Computed values

Within r²SCAN, LaGaSi in I41md, tetragonal is found to have an occupation n_5d per La atom of 2.2, a band center ε_5d − EF of occupied La states of -2.34 eV, an occupation n_4f per La atom of 0.1, a band center ε_4f − EF of occupied La states of -1.98 eV, an occupation n_4s per Ga atom of 1.0 and a band center ε_4s − EF of occupied Ga states of -7.52 eV. Within r²SCAN, neptunium-237 Mössbauer spectra of Cs3AcNp2O9 in P-3m1, trigonal is found to have a Np Mössbauer isomer shift with respect to NpAl2 of -58 mm/s. CsKBe2Cl6 in C2/c, monoclinic was studied in r²SCAN+rVV10, where its density-of-states mass of conduction electrons equals 0.51 m₀, its conduction-band effective DOS at 300 K equals 9e+18 cm^-3, its energy offset of the second conduction band from the first equals 0.34 eV, its effective mass (holes) equals 3.3 m₀, its hole density-of-states effective mass equals 4.4 m₀ and its effective valence band density of states (300 K) equals 2.3e+20 cm^-3. Y3Ir9Sn3Si2 in P-62m, hexagonal was studied in r²SCAN, where its volume-normalised absorption cross-section of a small spherical particle in water over 400–700 nm equals 16 μm²/μm³ and its volume-normalised absorption cross-section of a small spherical particle in water over 700–1350 nm equals 4.6 μm²/μm³. K4CuGe2O7 in P-1 was studied in HSE, where its highest Cu on-site moment magnitude within atom-centered spheres equals 0.70 μ_B. Pd2AgAu9 in P4/mmm, tetragonal was studied in r²SCAN, where its average interband ε₂ between 800 and 2500 nm equals 15. Within r²SCAN, Hf2TaN4 in Fd-3m is found to have an asymmetry parameter η of the N EFG tensor of 0.00, a magnitude of the N quadrupole coupling constant of 0.258 MHz and a highest-frequency N NQR line of 0.194 MHz. Rh3IrPt4 in I4/mmm, tetragonal was studied in r²SCAN, where its ΔEf equals 0.01 eV/atom. Sr2Pd4P3 in I-4m2, tetragonal was studied in r²SCAN, where its (ρλ)_max (worst transport axis) equals 61.2 ×10⁻¹⁶ Ω m². GdFeO3-type BiRhO3 was studied in GW (G₀W₀@r²SCAN), where its calculated smallest direct band-gap energy Eg,dir equals 1.49 eV, its QP weight at the VBM equals 0.71, its quasiparticle weight at the conduction band minimum equals 0.71, its calculated band gap with SOC equals 1.19 eV and its calculated minimum direct band gap with spin-orbit coupling equals 1.45 eV. In the lab, BiRhO3 (Pnma) shows a band gap of 1.3 eV (powder, diffuse reflectance). Within r²SCAN, SrPt6B4 in P-3m1, trigonal is found to have an optical dielectric constant (real part, 633 nm) of -2.6 and an imaginary permittivity ε″ at 633 nm of 19. ScZr14Nb in Amm2, orthorhombic was studied in r²SCAN, where its ⟨V_Bader⟩(Sc) equals 13.5 Å^3, its ⟨V_Bader⟩(Zr) equals 23.2 Å^3 and its ⟨V_Bader⟩(Nb) equals 31.0 Å^3.